compound, space group, system, theory, volume [Å³ per atom], observed
CuAu-ordered CuInTe2, P-4m2, -, PBEsol, 29.6, CuInTe2 (I-42d): volume 29.33 Å³/atom (diffraction)
tetragonal CoRuZrSc, P4mm, "biaxial ε_∥ = -1.2%, (100) plane", optPBE-vdW, 16.2, -